{"compound": "Li₇NbO₆", "space_group": "R3", "system": "(112̄0) in-plane biaxial strain of +1%", "method": "r²SCAN", "volume [Å³ per atom]": 9}
{"compound": "IF₅", "space_group": "Cmc2₁", "method": "rev-vdW-DF2", "remark": "doubtful: two programs disagree under rev-vdW-DF2", "volume [Å³ per atom]": 17, "experiment": "IF5 (C2/c): volume = 15.91 Å³/atom (diffraction)"}